At the PBE+D3(BJ) level, a two-dimensional crystal of Ga2TeSe in P3m1, trigonal (3-layer-thick film) shows a calculated band gap of 0.60 eV. In the lab, GaTe0.5Se0.5 (alloy, monoclinic, C2/m) shows a band gap of 1.8 eV (nanostructure, photoluminescence).
At the LDA level, YScAl3N5 in Cm, monoclinic (remark: doubtful: it includes the strain energy of another functional's geometry) shows a formation energy of -1.69 eV/atom.
At the PBE level, CaIrO3 in Cmcm shows a density of states within about 0.4 eV of the Fermi level of 0.484 states/eV per atom, a spin polarisation near the Fermi level of -14.98 % and a largest spin moment on one atom of 0.383 μB.
According to PBEsol, a neutral Ge antisite on the Si site (Ge(Si)) in GeSiO4 in P-421m, tetragonal (relative to the pure elements, supercell of 24 atoms) has a formation energy of 3.21 eV.
At the PBEsol level, the (11-20) surface of SnSi3C4 in P3m1 (6.4 Å film) shows an electron affinity of 4.56 eV.
At the r2SCAN level, the (001) surface of galena (PbS) in Fm-3m (15.0 Å film) shows a calculated smallest direct gap of 1.121 eV. When bulk PbS (rocksalt, Fm-3m) is measured, the smallest direct gap is 0.41 eV (300 K, direct).
At the PBE level, the (111) facet of Cu3Au-type ZrIr3 (9.2 Å thick) shows a surface energy of 2.37 J/m2.
According to r2SCAN+D3(BJ), a neutral Li antisite on the Pd site (Li(Pd)) in Heusler LiPd2Ge (relative to the pure elements, supercell of 32 atoms) has a formation energy of 0.09 eV.
At the rev-vdW-DF2 level, the (001) surface of Ti2VC3 in Immm (18.0 Å film) shows a work function of 3.92 eV.
According to r2SCAN+rVV10, the (110) facet of TiTaNbC3 in I4mm, tetragonal (6.7 Å thick) (remark: doubtful: it includes the strain energy of another functional's geometry) has a surface energy of 1.88 J/m2.
According to PBE+D3(BJ), Sn4As3 in R-3m, rhombohedral (remark: doubtful) has a density of states within about 0.2 eV of the Fermi level of 0.345 states/eV per atom.
According to r2SCAN+D4, Bi4Se5S in Pm, monoclinic has a volume of 28.9 Å³/atom.
According to r2SCAN, the (110) facet of Na2CdSi in F-43m, cubic (12.3 Å thick) has a calculated band gap of 0.00 eV.
At the PBE level, a neutral O vacancy (4-fold site) in Sr2TiSnO6 in I4/m (30-atom cell) shows a mean outward shift of the defect site's first shell of neighbours of -0.046 Å and a largest shift of a host atom of 0.376 Å.
According to r2SCAN+rVV10, TaNb3N4 in Fmm2 has a density of states within about 0.4 eV of the Fermi level of 0.084 states/eV per atom.
According to r2SCAN, AlGaP2 in Cm, monoclinic has a volume of 20.8 Å³/atom.
According to PBE+D3(BJ), a neutral Si interstitial in tetragonal SiS2 in I-42d (30-atom cell) has a calculated widest gap near the Fermi level of 1.399 eV and a calculated gap between filled and empty levels of 1.399 eV.
According to LDA, Pb at the Ga position (Pb(Ga)) (site 2 of 2) in In2Ga2AlSb5 in C2, monoclinic (1 in every 6 substituted) (remark: doubtful: it includes the strain energy of another functional's geometry) has a substitution energy of 1.01 eV.
According to LAK, Zn substituting for Cu in wurtzite CuI in P63mc (1 in 18) (remark: doubtful: it includes the strain energy of another functional's geometry) has a substitution energy of 0.95 eV.
At the r2SCAN level, the (11-20) facet of In4GaAs5 in R3m, rhombohedral (8.5 Å thick) shows an electron affinity of 3.92 eV.
According to PBE, La2AlGaO6 in R-3, rhombohedral (remark: doubtful) has a hole mass (harmonic mean over directions) of 1.628 m_e.
At the rigid-ion Morse (force field) level, MgZn2O3 in Ama2, orthorhombic shows an energy of mixing from MgO and ZnO in the Pm-3n structure of 0.232 meV/atom.
At the PBE level, the (100) facet of GaAl3 in P21/m, monoclinic (19.9 Å thick) shows a density of states within about 0.2 eV of the Fermi level of 0.396 states/eV per atom.
According to revPBE+D3(BJ), the (100) facet of InGa2Al2As5 in I-4m2, tetragonal (8.1 Å thick) (remark: doubtful: it includes the strain energy of another functional's geometry) has a surface energy of 0.94 J/m2.